Calculated properties

Li3NbS3Te [R3m] by DSH → computed minimum direct band gap 4.596 eV
Pb3O4 [Pbam] by LDA → computed minimum direct band gap 1.552 eV
TiS3 [Cmcm], +1.5% biaxial strain in the (010) plane by LDA (remark: doubtful: the gap is so narrow that the bands may be crossed or inverted) → computed minimum direct band gap 0.101 eV; vs experiment: unstrained TiS3 (P21/m): band gap = 1.3 eV
InAlPAs [Pmm2], (010) biaxial strain, ε = -1.2% by r2SCANh → computed minimum direct band gap 2.040 eV
LaAgCdP2 [P3m1], in the LaAgCdAs2 lattice by r²SCAN → computed minimum direct band gap 1.059 eV
Ga3AlP4 [R3m] by HSEsol → computed minimum direct band gap 2.596 eV
Li4AgCl5 [R3m], under uniaxial strain of +2% in the [1-100] direction, other dimensions fixed by HSE → computed minimum direct band gap 4.202 eV
CaTiO3 [R-3] by r2SCAN+rVV10 → computed minimum direct band gap 4.163 eV; vs experiment: CaTiO3 (orthorhombic perovskite, Pnma): smallest direct gap = 3.5 eV (Gamma-Gamma, approximate)
Zn2SnGeP4 [I-4], +1.2% shear strain between [100] and [001] by MN15 → computed minimum direct band gap 3.172 eV
GaSb [R-3m], [0001] axis strained uniaxially by +2% by HSE → computed minimum direct band gap 0.466 eV; vs experiment: unstrained GaSb (F-43m): band gap = 0.67 eV
ZrGeO4 [Cmmm], at p = 2 GPa by rSCAN → computed minimum direct band gap 1.988 eV
InGa5As6 [P3m1] by HSE → computed minimum direct band gap 0.851 eV